Simulation summary

tetragonal CN$_2$NbTi$_2$ (I4mm) / SevenNet-l3i5 (machine-learned potential) / bulk modulus 265 GPa
hexagonal CuRu$_3$ (P$\bar{6}$m2) / DFT-PBEsol / bulk modulus 278 GPa
BN (F-43m) / GFN1-xTB (tight binding) / bulk modulus 390 GPa [measured: bulk modulus 369 GPa (cubic)]
zircon-type LuO$_4$P, external pressure of 3 GPa / DFT-PBEsol / bulk modulus 174 GPa [measured: LuO4P (I41/amd) at ambient pressure: bulk modulus 169.3 GPa (Hill average of elastic constants measured by Brillouin scattering)]